Calculated properties

Task: estimate the PBEsol result for ZrHf$_2$GeO$_8$ [P2/m, monoclinic] (remark: without LO-TO splitting).
Answer: ω$_{max}$(Γ) 790 cm-1

Q: What does PET-OMAD-S (machine-learned potential) give for Ta6PtAl [Pm-3]?
A: The cell volume per atom is 16.9 Å³/atom.

Task: estimate the PBEsol result for Bi₂FeAlO₆ [R3, no. 146] (remark: not the ground state; doubtful).
Answer: effective mass of electrons 5.33 mₑ

Task: estimate the AM05 result for Hg2MgTe3 [P3m1].
Answer: frequency of the lowest Γ-point optical mode (negative values denote imaginary frequencies) 20.84 cm-1

Task: estimate the SevenNet-0 (machine-learned potential) result for NiCoRu$_2$Ge$_4$ [R$\bar{3}$m, rhombohedral] (remark: doubtful: it relaxed to a cell whose proportions differ from the given one's by over 8%).
Answer: formation energy -0.15 eV atom⁻¹

Q: What does revPBE give for Pt2NI [P-4m2] (remark: doubtful: it includes the strain energy of another functional's geometry)?
A: The formation energy is 0.80 eV atom⁻¹.

Q: What does vdW-DF2 give for Ti$_3$HfSe$_8$ [Cmmm, orthorhombic]?
A: The magnetic moment is 0.11 μB per atom.

Q: What does r2SCAN give for MoWTa$_2$C$_4$ [Amm2, orthorhombic] (-1.5% biaxial strain in the (010) plane)?
A: The computed energy gap is 0.00 eV.

Task: estimate the rev-vdW-DF2 result for GeS (germanium monosulfide) [Cmcm, orthorhombic] (on the lattice of GeSe).
Answer: computed direct gap E$_g$,dir 1.175 eV
In experiments on unstrained GeS (Pnma), the smallest direct gap is 1.59 eV (single crystal, 295 K, photoreflectance).

Task: estimate the LDA result for Sn$_2$Ge$_5$Si [I$\bar{4}$2m, tetragonal] (-2% biaxial strain in the (001) plane).
Answer: strain energy E$_s$ 7.550 meV per atom and average in-plane normal stress (+ tensile, − compressive) -2.597 GPa

Task: estimate the MACE-MPA-0 (machine-learned potential) result for CoFeNi2 [Pmmm] (remark: not the ground state).
Answer: formation energy -0.04 eV atom⁻¹

Task: estimate the PW91 result for Ca2CuO3 [Immm].
Answer: DOS near E$_F$ (about ±0.2 eV) 0.117 states/eV per atom

Task: estimate the PBEsol result for Hf$_2$SrBaO$_6$ [Amm2, orthorhombic].
Answer: crystallographic density D$_x$ 8.104 g/cm³, mean nearest-neighbour distance 2.185 Å, cell parameter a 7.843 Å, lattice parameter b 3.220 Å, lattice constant c 11.00 Å and avg. NN distance at the Hf site (6 neighbors) 2.101 Å

Task: estimate the PBEsol result for PbFe$_4$Ti$_2$C [R$\bar{3}$m, rhombohedral].
Answer: cell volume per atom 12.5 Å³/atom

Q: What does LDA give for β-silicon carbide?
A: The computed energy gap is 1.32 eV.
In the lab, it shows a band gap of 2.36 eV (3C, approximate).

Task: estimate the PBE result for galena (lead sulfide) (+1.5% biaxial strain in the (001) plane).
Answer: crystallographic density D$_x$ 7.159 g/cm³, mean nearest-neighbour distance 2.990 Å, shortest bond length from Pb to its first coordination sphere 2.990 Å, largest Pb–ligand distance in the first coordination shell 3.046 Å and strain perpendicular to the (001) plane -0.373 %
Experiment gives unstrained PbS (rock salt, Fm-3m) a density of 7.6 g/cm³ (300 K).

Task: estimate the r2SCAN result for MnCoNi2 [Pmmm] (+0.5% uniaxial strain along [001]).
Answer: magnetic moment 0.00 μB per atom

Q: What does PBE give for ZnSnO$_2$ [P3m1, trigonal]?
A: The mean nearest-neighbour distance is 2.082 Å and the cell parameter a is 3.363 Å.

Task: estimate the PBEsol result for Ni$_2$PBr [P3m1, trigonal].
Answer: cell volume per atom 17.1 Å³/atom

Task: estimate the MACE-MPA-0 (machine-learned potential) result for NbTaO$_5$ [Pm, monoclinic] (+1.5% biaxial strain in the (001) plane).
Answer: cell volume per atom 14.6 Å³/atom

Q: What does PBEsol give for LaTaO$_4$ (lanthanum tantalate) [Cmc2$_1$, orthorhombic] (+1.5% shear strain between [100] and [010])?
A: The strain energy E$_s$ is 0.522 meV per atom and the shear stress σ$_s$ is 0.799 GPa.

Q: What does PET-OMat-S (machine-learned potential) give for Pt$_2$LaKSb$_2$ [Pmm2, orthorhombic]?
A: The formation energy is -0.74 eV atom⁻¹.

Task: estimate the PBE result for Sn$_2$NiAu [P$\bar{6}$m2, hexagonal] (-1.2% biaxial strain in the (0001) plane).
Answer: cell volume per atom 20.1 Å³/atom

Q: What does PBEsol give for YVO$_4$ (yttrium orthovanadate) [I4$_1$/amd, tetragonal] (+3% uniaxial strain along [110])?
A: The strain energy E$_s$ is 2.093 meV per atom and the stress along the uniaxial loading direction (positive for tension) is 1.883 GPa.

Q: What does rVV10 give for GeBi$_2$Se$_2$Te$_2$ [R3m, rhombohedral] (remark: doubtful: the gap is so narrow that the bands may be inverted)?
A: The orientationally averaged effective hole mass (harmonic average) is 0.151 mₑ.

Q: What does WC give for GaAl4P4As [R3m]?
A: The computed energy gap is 1.29 eV.

Q: What does r2SCAN give for KNiGaF6 [Imma]?
A: The largest single-site spin moment (m$_{max}$) is 1.760 μ_B.

Task: estimate the PBE result for a sheet of SnIn2Te4.
Answer: mean nearest-neighbour distance 3.002 Å, distance between the outermost atomic planes 10.73 Å, cell parameter a 4.350 Å and avg. NN distance at the In site (6 neighbors) 3.069 Å

Q: What does r2SCAN give for Pb$_2$SiSe$_4$ [P2$_1$/c, monoclinic]?
A: The cell parameter a is 8.705 Å, the lattice parameter b is 7.303 Å, the lattice constant c is 13.83 Å, the crystallographic density D$_x$ is 6.021 g/cm³, the mean nearest-neighbour distance is 2.459 Å and the angle between the a and c axes of the conventional cell is 107.9 degrees.
In experiments on it, a = 8.567, b = 7.074, c = 13.616 Å (diffraction, on the paper's own axes).

Task: estimate the PBE result for B$_2$NAs [R3m, rhombohedral] (on the lattice of B2NP).
Answer: DOS near E$_F$ (about ±0.2 eV) 0.068 states/eV per atom

Task: estimate the PBEsol result for ScVSn2 [Pmn21] (no spin).
Answer: DOS near E$_F$ (about ±0.2 eV) 0.970 states/eV per atom and total energy referenced to the ferromagnetically initialised calculation 76.83 meV per V atom

Task: estimate the PBE result for Al$_4$W [Cm, monoclinic] (+0.5% biaxial strain in the (010) plane).
Answer: cell parameter a 5.305 Å, lattice parameter b 17.77 Å, lattice constant c 5.269 Å, crystallographic density D$_x$ 5.942 g/cm³, mean nearest-neighbour distance 2.631 Å and shortest bond length from W to its first coordination sphere 2.563 Å
Experimentally, unstrained Al4W (Cm) has a density of 6.04 g/cm³ (X-ray).